Calculated properties

## MgSiP2 (Pna21)
HSEsol results
cell volume per atom: 20.6 Å³/atom
lab value: MgSiP2 (I-42d): volume = 20.65 Å³/atom (diffraction)

## Sc3BiAs2 (P-3m1), spin-orbit: if heavy
the Boltzmann equation for a metal (r2SCAN, scaled by Ziman's formula, with PBEsol's spin-orbit correction) results
r2SCAN Ziman electron-phonon resistivity at 77 K, SOC-corrected where applicable: 5.37 uOhm cm

## LaBiO4 (C2/c)
r²SCAN results
r2SCAN phonon thermal conductivity in the a direction at room temperature from Boltzmann transport theory: 5.42 W/m-K
component of the lattice thermal conductivity tensor along b at room temperature (DFT-r2SCAN, BTE): 3.72 W/m-K
κph ∥ c (300 K, BTE, r2SCAN): 4.80 W/m-K
phonon mean-free-path at a normalised accumulated thermal conductivity of 0.5 at room temperature (Peierls–Boltzmann equation, r²SCAN): 28.8 nm
isotopically pure average lattice thermal conductivity at room temperature (r2SCAN, BTE): 4.38 W/m-K
r2SCAN BTE 4ph share of heat-carrying phonon scattering at room temperature: 5.0 %

## Ca2MgMoO6 (P2_1/c)
Meep, on r2SCAN+U with the gap of HSE06 results
248 nm extinction ratio as a wire-grid polarizer: 30.9 dB
248 nm transmittance as a wire-grid polarizer: 44 %